{"formula": "KY(TeO3)2", "sg": "Pnma", "xc": "SCAN", "unit cell dimension a [angstrom]": 13.529, "unit-cell parameter b [angstrom]": 6.006, "unit-cell parameter c [angstrom]": 8.545, "experiment": "a = 13.563, b = 5.991, c = 8.56 Å (298 K, diffraction, on the paper's own axes)"}
{"formula": "YAu2", "sg": "I4/mmm", "xc": "RPBE", "unit cell dimension a [angstrom]": 3.790, "unit-cell parameter c [angstrom]": 9.155, "experiment": "a = 3.691, c = 8.959 Å (MoSi2 type)"}